Compound & Symmetry & Case & experimental value & Theory & Remark & Result \\
\hline
Ba2NiCu & No. 160 & - & - & PBEsol & - & θD^el 125.1 K \\
CaAg2GeF8 & No. 65 & (0 1 0) face, 11.4 Å thick & - & HSE06 & - & calculated band gap Eg 3.93 eV \\
AuZn & No. 198 & (0 0 1) face, 7.5 Å thick & - & HSE06 & doubtful: it includes the strain energy of another functional's geometry & specific surface energy 0.82 J/m² \\
ordered HfSSe0.5Te0.5 & No. 6 & - & - & r2SCAN+D3(BJ) & - & cell length a 6.273 angstrom; b-axis length 3.735 angstrom; c lattice constant 6.465 angstrom; mass density 6.880 g/cm^3; average distance from each atom to its closest neighbor 2.610 angstrom; mean bond length at the Hf site for 6-fold coordination 2.653 angstrom \\
Ti3Cu2O & No. 213 & (0 0 1) face, 5.0 Å thick & - & BEEF-vdW & - & workfunction 4.01 eV \\
TlSe-type InGaSe2 & I4/mcm & (100) surface, 8.1 Å film & - & PBEsol & - & near-Fermi-level density of states (DOS, window half-width ≈ 0.2 eV) 0.173 states/eV per atom \\
CaCu2Si & No. 166 & (11-20) face, 8.1 Å thick & - & r2SCAN & - & average distance from each atom to its closest neighbor 2.486 angstrom; slab thickness between the outermost nuclei 6.266 angstrom; minimum atomic pair distance r_min 2.346 angstrom \\
SrSnO3 & No. 63 & (1 1 0) face, 6.1 Å thick & - & r2SCAN & - & electron affinity 3.34 eV \\
hexagonal Sb2Te & - & - & - & r2SCAN & - & near-Fermi-level density of states (DOS, window half-width ≈ 0.4 eV) 0.155 states/eV per atom \\
Rb2NbCl6 & No. 225 & Bi-for-Nb substitution, 1 in every 4 substituted & - & PBEsol & doubtful: the average over energy may be far from the value at the Fermi level itself, and can even change the other way & near-Fermi-level density of states (DOS, window half-width ≈ 0.4 eV) 0.615 states/eV per atom \\
W2MoVTe8 & No. 44 & - & - & rVV10 & - & cell length a 3.604 angstrom; b-axis length 28.17 angstrom; c lattice constant 6.267 angstrom \\
Cd2Zn4SeTe5 & No. 156 & - & - & HSE06 & - & calculated maximum gap around the Fermi energy 1.270 eV; calculated occupied-unoccupied gap 1.270 eV \\
MnAuO3 & No. 11 & neutral native Au interstitial, simulation box of 30 atoms & - & PBEsol & not the ground state; doubtful: it relaxed to a cell whose proportions differ from the given one's by over 8% & calculated occupied-unoccupied gap 0.000 eV \\
SbSBr & C2/m & neutral Br vacancy, 36-atom cell & - & r2SCAN+D3(BJ) & - & average displacement of first-nearest-neighbor atoms away from the defect site -0.085 angstrom; maximum host-atom displacement Δr_max 0.165 angstrom \\
VMoIr6 & No. 187 & - & - & r2SCAN & - & cell length a 5.465 angstrom; c lattice constant 4.358 angstrom \\
MoNi3 & No. 194 & (10-10) face, 8.7 Å thick & - & PBEsol & - & calculated band gap Eg 0.00 eV \\
La4AgAuSi4 & Cm & - & - & r2SCAN & - & mean bond length at the Ag site for 3-fold coordination 2.578 angstrom; mean bond length at the Au site for 3-fold coordination 2.558 angstrom \\
GaAl2BP4 & No. 156 & neutral antisite Ga on the P sublattice (next to 1 B), 32-atom cell, chemical potentials of the pure elements & - & MACE-MPA-0 (machine-learned potential) & - & formation energy 1.40 eV \\
Si6C5Ge & No. 6 & neutral C-site vacancy (site 3 of 5), 24-atom cell, chemical potentials of the pure elements & - & r2SCAN-L & doubtful: it includes the strain energy of another functional's geometry & formation energy 3.39 eV \\
Pt2PdB & No. 63 & - & - & PBEsol & - & heat of formation -0.24 eV/atom \\
CaIn2TeS3 & No. 5 & - & - & PET-MAD-S 1.6+D3(BJ) (machine-learned potential) & doubtful: the cell and its end members may not have kept one structure & ΔE_mix vs. I422 CaIn2Te4 and I422 CaIn2S4 25.47 meV atom⁻¹ \\
LaAs2 & No. 14 & (0 0 1) face, 5.1 Å thick & - & LDA & - & specific surface energy 1.13 J/m² \\
Ti2ZrMoSe7Te & No. 6 & - & - & r2SCAN & doubtful: it includes the strain energy of another functional's geometry & heat of formation -1.04 eV/atom \\
MoAl2 & No. 63 & (0 0 1) face, 11.0 Å thick & - & PBEsol & - & near-Fermi-level density of states (DOS, window half-width ≈ 0.2 eV) 0.617 states/eV per atom \\
Ca2Rh3AlSi4 & P-4m2 & neutral Ca interstitial, 30-atom cell, from the pure elements & - & r2SCAN & - & formation energy 3.02 eV \\
Cd2ZnSe3 & No. 36 & (1 1 0) face, 12.3 Å thick & bulk Cd2ZnSe3 (alloy, P63mc): band gap = 1.99 eV (295 K, photoluminescence) & HSE06 & - & calculated band gap Eg 2.34 eV \\
ThNI & - & Br-for-I substitution in a sheet, x_Br = 12.5% & - & r2SCAN & - & electron affinity 3.05 eV \\
NbTe2 & No. 187 & 2D sheet, 2-layer-thick film & - & r2SCAN & - & workfunction 5.23 eV \\
Sr2OBr2 & Ibam & - & - & HSE06 & - & calculated maximum gap around the Fermi energy 4.765 eV; calculated occupied-unoccupied gap 4.765 eV \\
Hf3S4Se2 & No. 157 & 2D sheet, 1L & - & rev-vdW-DF2 & doubtful & IP 6.33 eV \\
CuFeSb & R3m & (11-20) surface, 6.1 Å film & - & SOGGA & doubtful: the cells may differ in a second way, such as a distortion that only some of them made, so their differences needn't come from the stated change & workfunction 4.58 eV \\
Ag4CuIn3 & No. 156 & - & - & SevenNet-0 (machine-learned potential) & - & lowest zone-center optical phonon frequency (negative if imaginary) 20.79 cm-1 \\